tetragonal BaLi2O4Ti (I-42m)
functional: PBEsol+D3(BJ)
theoretical smallest valence-to-conduction band gap at the same k-point: 4.712 eV

tetragonal C4MgN4PbS4 (I-4)
functional: HSE06
theoretical smallest valence-to-conduction band gap at the same k-point: 3.101 eV

monoclinic AsS3Zn (C2/m)
functional: r²SCAN+D3(BJ)
theoretical smallest valence-to-conduction band gap at the same k-point: 1.985 eV

trigonal Al2GaP3 (P3m1), -2.4% biaxial strain in the (0001) plane
functional: vdW-DF-cx
theoretical smallest valence-to-conduction band gap at the same k-point: 2.303 eV

cubic N2Si (Pa-3), -2.4% biaxial strain in the (001) plane
functional: PBE0
theoretical smallest valence-to-conduction band gap at the same k-point: 8.108 eV

rocksaline MgMoN2, +1.6% uniaxial strain along [11-20]
functional: DD-r²SCANH
theoretical smallest valence-to-conduction band gap at the same k-point: 2.112 eV

monoclinic C5Si3 (Cm)
functional: GGA-PBEsol
theoretical smallest valence-to-conduction band gap at the same k-point: 1.681 eV

cubic PPdY (F-43m)
functional: LDA
theoretical smallest valence-to-conduction band gap at the same k-point: 0.581 eV

rhombohedral ordered In0.75Al0.25P (R3m)
functional: DD-PBE0
theoretical smallest valence-to-conduction band gap at the same k-point: 1.740 eV
lab value: In0.75Al0.25P (alloy, P63mc): band gap 2.05 eV (nanostructure, 300 K, cathodoluminescence)

monoclinic BeSSe5Zn5 (Pm)
functional: r²SCAN+D3(BJ)
theoretical smallest valence-to-conduction band gap at the same k-point: 2.192 eV

tetragonal GeTe4Zn2 (I-42m)
functional: HLE17
theoretical smallest valence-to-conduction band gap at the same k-point: 1.298 eV

rhombohedral ordered In0.5Ga0.5N (R3m)
functional: MS1
theoretical smallest valence-to-conduction band gap at the same k-point: 0.223 eV
lab value: In0.5Ga0.5N (alloy, wurtzite, P63mc): band gap 1.75 eV (film, 295 K, optical absorption)

monoclinic Br3ClCsInRb2 (Pm), -1.6% biaxial strain in the (001) plane
functional: r²SCAN
theoretical smallest valence-to-conduction band gap at the same k-point: 3.693 eV

cubic Ba2LaO6Ta (Fm-3m)
functional: r²SCAN
theoretical smallest valence-to-conduction band gap at the same k-point: 4.057 eV

tetragonal ordered Cs0.5K1.5Se (P-4m2)
functional: B1WC
theoretical smallest valence-to-conduction band gap at the same k-point: 2.935 eV

chalcostibite CuS2Sb, +2.4% biaxial strain in the (100) plane
functional: N12-SX
theoretical smallest valence-to-conduction band gap at the same k-point: 1.383 eV
lab value: unstrained CuS2Sb (Pnma): smallest direct gap 1.45 eV (powder, diffuse reflectance)